{"compound": "LiMgZrTaN4", "space_group": "C2", "method": "r²SCAN", "incompressibility [GPa]": 168}
{"compound": "HfNbO3N", "space_group": "P2_1", "method": "HSE06", "theoretical VBM–CBM gap [eV]": 3.74}
{"compound": "MgAl2Si2As2", "space_group": "R-3m", "method": "HSE06+D3", "formation energy [eV/atom]": -0.33}
{"compound": "Sr19SiO20", "space_group": "P2_1", "system": "(1 0 1) slab", "method": "r²SCAN", "γ_surf [J m-2]": 0.82}
{"compound": "K7Ga9S16", "space_group": "P1", "method": "r²SCAN+rVV10", "mass per unit volume [g/cc]": 3.02, "energy above the lowest-energy combination of other phases [meV per atom]": 29, "atomisation energy per atom [eV/atom]": 3.76}
{"compound": "rock salt TiC", "method": "r²SCAN", "mass per unit volume [g/cc]": 4.91, "atomisation energy per atom [eV/atom]": 7.12, "density of states at the Fermi level [per eV per atom]": 0.123, "experimental value": "density 4.92 g/cm³ (face centered cubic), cohesive energy 328 kcal/mol"}
{"compound": "LiBaThZnSi2", "space_group": "P3m1", "method": "r²SCAN", "theoretical VBM–CBM gap [eV]": 0.00}
{"compound": "ZrRhAs", "space_group": "Pnma", "system": "(210) surface", "method": "RPBE", "N adsorption energy (RPBE) [eV]": 0.29}
{"compound": "SmPtAl", "space_group": "Pnma", "system": "(1 1 2) slab", "method": "r²SCAN", "γ_surf [J m-2]": 1.36}
{"compound": "NiGe2O6", "space_group": "P4_2/mnm", "method": "r²SCAN", "net magnetization [Bohr magnetons per atom]": 0.00}
{"compound": "Cs2La2GeTe2", "space_group": "R-3m", "system": "(0001) surface", "method": "r²SCAN+rVV10", "work function [eV]": 2.09}
{"compound": "La5RhSn4", "space_group": "Cmcm", "system": "(0 1 0) slab", "method": "r²SCAN", "work function [eV]": 2.47}
{"compound": "SiPSe", "space_group": "P2_1/c", "method": "r²SCAN+rVV10", "net magnetization [Bohr magnetons per atom]": 0.00}
{"compound": "LiCd2Zn2AlS6", "space_group": "P1", "system": "P on S's site", "method": "the study of a defect (r²SCAN+rVV10, against HSE06's band edges, with one trapped carrier's self-interaction removed)", "defect formation enthalpy at mid-gap EF under the growth conditions most favourable to the defect [eV]": 0.88}
{"compound": "Zr6AlTe", "space_group": "Cmcm", "method": "r²SCAN", "net magnetization [Bohr magnetons per atom]": 0.00}
{"compound": "Mg15Si", "space_group": "P-6m2", "method": "r²SCAN", "incompressibility [GPa]": 42}
{"compound": "LuScN2", "space_group": "R-3m", "system": "(10-14) slab", "method": "r²SCAN", "ionization energy [eV]": 3.43}
{"compound": "Y3BiN2", "space_group": "Immm", "method": "r²SCAN", "net magnetization [Bohr magnetons per atom]": 0.00}
{"compound": "Bi2O3", "space_group": "P23", "method": "r²SCAN", "V/N [Å³ per atom]": 17.9, "experimental value": "Bi2O3 (P-421c): volume 16.88 Å³/atom (diffraction)"}
{"compound": "Y2W2O7", "space_group": "I41/a", "method": "r²SCAN+U", "shear modulus G [GPa]": 90, "Young's modulus [GPa]": 236}
{"compound": "BaThS3", "space_group": "Cmcm", "method": "r²SCAN", "incompressibility [GPa]": 55}
{"compound": "Sr2Bi2W3SiO16", "space_group": "P-4", "system": "fluorine-for-oxygen substitution", "method": "the study of a defect in HSE06 (with r²SCAN+rVV10's lattice and size correction)", "impurity donor depth below the bottom of the conduction band with the HSE06 hybrid functional [eV]": 0.73, "ionisation energy of the defect's deepest level with respect to the nearer band edge (HSE06) [eV]": 0.73}
{"compound": "AlO(OH)", "space_group": "P63mc", "system": "scheme: MBD-FI, parts: layers", "method": "HSE06+TS (on r²SCAN+rVV10's structures)", "HSE06+TS exfoliation energy [meV/Å²]": 158.2}
{"compound": "CuNb2F14", "space_group": "C2", "method": "r²SCAN+rVV10", "V/N [Å³ per atom]": 14.4}
{"compound": "Zr19N20", "space_group": "I4/m", "method": "r²SCAN", "mass per unit volume [g/cc]": 6.98, "energy above the lowest-energy combination of other phases [meV per atom]": 8, "atomisation energy per atom [eV/atom]": 7.15, "density of states at the Fermi level [per eV per atom]": 0.31}
{"compound": "BaGeP2", "space_group": "I-42d", "system": "(1 1 0) slab", "method": "r²SCAN+rVV10", "ionization energy [eV]": 4.01}
{"compound": "CsTi2W9Si22N44", "space_group": "Pm", "method": "r²SCAN", "mass per unit volume [g/cc]": 4.96, "atomisation energy per atom [eV/atom]": 6.20, "density of states at the Fermi level [per eV per atom]": 0.074}
{"compound": "Pd3Au3Zn2Al4", "space_group": "P-3m1", "system": "(0001) surface", "method": "r²SCAN", "γ_surf [J m-2]": 1.19}
{"compound": "CoAl3O6", "space_group": "R3", "method": "r²SCAN", "shear modulus G [GPa]": 164, "Young's modulus [GPa]": 405}
{"compound": "W2NiRu", "space_group": "Pmmn", "method": "revTPSS", "V/N [Å³ per atom]": 13.7}
{"compound": "ordered Hf0.5Ti2.5Bi", "space_group": "P4/mmm", "method": "r²SCAN", "shear modulus G [GPa]": 59, "Young's modulus [GPa]": 149}
{"compound": "Na2MoO4", "space_group": "P-1", "system": "(1 1 0) slab", "method": "r²SCAN", "remark": "perhaps lowered by a distortion", "γ_surf [J m-2]": 0.37}